Calculated properties

Crystal, Symmetry, Case, measured, Method, Remark, Result
SrSiP2, "I-42d, tetragonal", -, -, DFT-r2SCAN, -, E_f -0.83 eV per atom
Rh2Pd2ZnIn3, Pn-3m, (211) surface, -, r²SCAN+rVV10, -, WF 4.60 eV
TaHSe2, "R3m, rhombohedral", -, -, r²SCAN+rVV10, -, density ρ 8.31 g cm⁻³; E_compound − E_competing phases -153 meV/atom; cohesive energy E_c 4.88 eV per atom
RhCdIn, Fddd, -, -, DFT-r2SCAN, -, E_f -0.32 eV per atom
Ag12Ge6OS12, P1, (001) surface, -, DFT-r2SCAN, -, E_surf 0.35 J/m^2
Sc2WAl3 intermetallic, "P4332, cubic", (310) face, -, DFT-r2SCAN, -, WF 3.75 eV
BaZr4Tc3Bi, P4/nmm, -, -, DFT-r2SCAN, -, "surface energy γ of the lowest-energy face in its most stable termination 0.22 J/m^2; Φ (lowest-energy face, lowest-energy termination) 1.89 eV"
NaCdInI4 (sodium cadmium indium iodide), "Pnma, orthorhombic", -, -, "the study of doping limits (r²SCAN, against HSE06's band edges)", -, "Fermi-level limit for hole doping, measured upward from the top of the valence band 0.87 eV; n-type Fermi-level pinning position below the conduction band edge 1.08 eV; doping limit (lesser of n-type and p-type) 0.87 eV"
La3TaS7 (lanthanum tantalum sulfide), "P63, hexagonal", -, -, DFT-r2SCAN, -, magnetic moment 0.00 Bohr magnetons per atom
YAgPoO, P4/nmm, -, -, DFT-r2SCAN, -, E_f -1.91 eV per atom
Na3BiO4 (sodium bismuth oxide), "P2/c, monoclinic", -, "band gap 2.61 eV (monoclinic, powder)", evGW0 from r²SCAN, -, E_g^dir (evGW₀) 3.65 eV
La2AlRhO6 (lanthanum aluminum rhodium oxide), "P21/c, monoclinic", (11-2) face, -, DFT-r2SCAN, -, ionization energy 5.18 eV
Ti8Ru13Ge7 (titanium ruthenium germanide), "R3m, rhombohedral", -, -, DFT-r2SCAN, the magnetic order is undecided, maximum on-site magnetic moment 1.12 μB; spontaneous magnetization 0.06 T; magnitude of the spin polarisation of the Fermi-level density of states 86 %; magnetic energy difference ΔE = E_other − E_FM (lowest-energy other order) 1 meV per magnetic atom
LiZn2Al2AsS4, "C2, monoclinic", -, -, DFT-r2SCAN, -, density ρ 3.23 g cm⁻³; E_compound − E_competing phases 11 meV/atom; cohesive energy E_c 3.74 eV per atom
GeS2, P-3c1, -, GeS2 (phase not stated): formation enthalpy -125.4 kJ/mol (298 K), r²SCAN+D4, -, E_f -0.27 eV per atom
Zn5O4S, I-4, -, -, DFT-HSE06, -, calculated energy gap 2.50 eV